{"compound": "rhombohedral Cu₃K₃As₂", "space_group": "No. 166", "system": "(0001) biaxial strain, ε = -1.5%", "method": "GGA-PBE", "average volume per atom [Å³ per atom]": 25.0}
{"compound": "CuSr₂O₂I₂", "system": "free-standing 2D crystal", "method": "RPBE+U", "theoretical electronic band gap [eV]": 0.00}
{"compound": "orthorhombic InNaSTe", "space_group": "No. 25", "method": "GGA-PBE", "D_calc [g cm⁻³]": 4.816, "average nearest-neighbor distance ⟨dNN⟩ [Å]": 2.793, "cell length a [Å]": 4.211, "b lattice parameter [Å]": 5.568, "unit-cell parameter c [Å]": 13.12, "average In-site bond length (first coordination sphere) [Å]": 2.927}
{"compound": "anatase iridium dioxide", "method": "GGA-PBEsol", "average volume per atom [Å³ per atom]": 12.0, "measured": "IrO2 (P42/mnm): volume 10.68 Å³/atom (diffraction)"}
{"compound": "rhombohedral BiRh₂Zr₂Sb", "space_group": "No. 160", "system": "[0001] axis strained uniaxially by +0.5%", "method": "GGA-PBE", "cell length a [Å]": 4.503, "unit-cell parameter c [Å]": 22.27, "D_calc [g cm⁻³]": 9.159, "average nearest-neighbor distance ⟨dNN⟩ [Å]": 2.736, "minimum distance from Bi to its nearest neighbors [Å]": 2.785, "distance from Bi to its farthest first-shell neighbor [Å]": 2.815}
{"compound": "orthorhombic PtTiSi₂", "space_group": "No. 31", "system": "(001) biaxial strain, ε = +2%", "method": "GGA-PBE", "cell length a [Å]": 3.639, "b lattice parameter [Å]": 5.629, "unit-cell parameter c [Å]": 6.205, "D_calc [g cm⁻³]": 7.817, "average nearest-neighbor distance ⟨dNN⟩ [Å]": 2.531, "minimum distance from Si to its nearest neighbors [Å]": 2.508}
{"compound": "trigonal AgMn₆Na₂O₁₂", "space_group": "No. 147", "method": "PBE+U", "magnetic moment per atom [μ_B/atom]": 1.00}
{"compound": "orthorhombic In₂Al₂NAs₂Sb", "space_group": "No. 25", "method": "PBE+D4", "formation enthalpy [eV atom⁻¹]": -0.14}
{"compound": "TiMo3CN3", "space_group": "P3m1", "system": "+0.8% biaxial strain in the (0001) plane", "method": "vdW-DF-cx", "DOS within ~0.2 eV of EF [states/eV per atom]": 0.322, "elastic strain energy [meV/atom]": 2.976, "average in-plane normal stress (+ tensile, − compressive) [GPa]": 5.695}
{"compound": "aluminium chloride", "system": "free-standing 2D crystal, +1% in-plane biaxial strain", "method": "GGA-PBEsol", "remark": "doubtful", "CBM effective mass [m0]": 1.52}
{"compound": "trigonal ordered Cd₀.₈Hg₀.₂Se", "space_group": "No. 156", "system": "ordering with P3m1 symmetry, 10% of pairs unlike", "method": "LDA", "ΔE relative to the P3m1 ordered structure (20% unlike pairs) [meV/atom]": -0.635}
{"compound": "chalcopyrite copper gallium selenide", "method": "mBJ", "theoretical electronic band gap [eV]": 1.04, "measured": "band gap 1.7 eV (chalcopyrite, 298 K)"}
{"compound": "orthorhombic ordered Si₁.₅Ge₀.₅C", "space_group": "No. 36", "method": "GGA-PBEsol", "distance from C to its farthest first-shell neighbor [Å]": 1.947}
{"compound": "tetragonal ordered AlP₀.₈Sb₀.₂", "space_group": "No. 82", "method": "revPBE+D3", "remark": "without LO-TO splitting", "highest-frequency Γ mode without LO–TO splitting [cm-1]": 435}
{"compound": "Pd2CuAl", "space_group": "P-6m2", "system": "at 4 GPa", "method": "GGA-PBEsol", "theoretical electronic band gap [eV]": 0.00}
{"compound": "cubic Ru₃CoSi₈", "space_group": "No. 221", "method": "GGA-PBEsol", "D_calc [g cm⁻³]": 5.702, "average nearest-neighbor distance ⟨dNN⟩ [Å]": 2.321, "cell length a [Å]": 5.549, "Ru-site bond length averaged over the 8 nearest neighbours [Å]": 2.447}